MgZnSn2As4 (I-4), -1% biaxial strain in the (100) plane | DFT (LDA) | calculated E<sub>g</sub> 0.15 eV
SnTi<sub>2</sub>AsTe<sub>2</sub> (P-4m2) | DFT (LDA) | lowest zone-center optical phonon frequency (negative if imaginary) 77.33 cm^-1
ZnNa<sub>4</sub> (I4/mmm) | AM05 (remark: doubtful) | average DOS within approximately ±0.2 eV of the Fermi level 0.430 states/eV per atom
HfZnNiAl (F-43m) | DFT (r2SCAN) | E<sub>form</sub> -0.43 eV atom⁻¹
ordered Hg<sub>0.25</sub>Zn<sub>0.75</sub>Te (R3m) | DFT (PBEsol) (remark: doubtful) | κ<sub>L</sub>,c(300 K) 1.524 W/m-K
SnFeMn<sub>2</sub> (F-43m) | HSE03 | average DOS within approximately ±0.2 eV of the Fermi level 0.523 states/eV per atom | degree of spin polarisation around E<sub>F</sub> -67.30 % | largest on-site spin moment 4.265 μ_B
Ga4Se3S5 (P1) | DFT (PBEsol) | directional harmonic mean hole mass ⟨1/m<sub>h</sub>*⟩⁻¹ 1.760 mₑ | polycrystalline shear modulus in the Voigt-Reuss-Hill approximation 17.36 GPa | polycrystalline Young's modulus (Hill) 42.24 GPa | highest Γ-point phonon frequency of the simulation cell 380.9 cm^-1 | mixing energy relative to GaSe<sub>2</sub> and GaS<sub>2</sub> in the P1 structure 1.335 meV per atom | ν (Hill average) 0.216
spinel Ga<sub>2</sub>ZnO<sub>4</sub> (Fd-3m), -1.5% strain along [111], no Poisson relaxation | DFT (r2SCAN) | static k value 10.2; vs expt.: unstrained Ga2ZnO4 (Fd-3m): static permittivity = 10.5 (microwave Hakki-Coleman resonator)
hcp Ag (P6<sub>3</sub>/mmc), [0001]–[11-20] shear strain: +2.25% | EAM (force field) | energy relative to the unstrained structure 0.805 meV per atom | shear stress σ<sub>s</sub> 0.677 GPa
Ta<sub>2</sub>O<sub>5</sub> (Cmmm), [001]–[100] shear strain: +3% | DFT (r2SCAN) | lowest zone-center optical phonon frequency (negative if imaginary) -33.63 cm^-1 | mean clamped-ion dielectric constant 4.889 | mean long-wavelength refractive index 2.211; vs expt.: unstrained Ta2O5 (phase not stated): electronic permittivity = 4.84 (from refractive index squared), refractive index = 2.28 (at 400 nm)
YMg<sub>6</sub>Ca (P4/mmm) | DFT (LDA) | E<sub>form</sub> -0.06 eV atom⁻¹
InZn<sub>5</sub>V<sub>2</sub> (C222) | DFT (r2SCAN) | mean atomic volume 15.6 Å3/atom
TlVOBr3Cl (P1) | DFT (r2SCAN) | directional harmonic mean hole mass ⟨1/m<sub>h</sub>*⟩⁻¹ 0.573 mₑ
Fe2Si (P-3m1), -0.5% biaxial strain in the (0001) plane | PBEsol+SOC | magnetic moment per atom 0.67 Bohr magnetons per atom
VZn<sub>2</sub>AcN<sub>4</sub> (I-42m), uniaxial strain ∥ [001]: +2% | DFT (r2SCAN) | calculated lowest direct bandgap 1.857 eV
Ba₆SeSTe₄ (C2/m) | PET-MAD-S 1.6 (machine-learned potential) | lowest zone-center optical phonon frequency (negative if imaginary) 45.72 cm^-1